DFT results

1. rhombohedral Al2AsSb (#160), uniaxial strain ε = +1% along [11-20]: r2SCAN volume 26 Å³ per atom
2. LiCl (F-43m): rSCAN volume 21 Å³ per atom; vs experiment: LiCl (Fm-3m): volume 17.00 Å³/atom (diffraction)
3. rhombohedral Al6WO12 (#148), under an applied pressure of 4 GPa: r2SCAN volume 9 Å³ per atom
4. CdHg3ZnS5 (R3m), at 1 GPa: PBEsol volume 24 Å³ per atom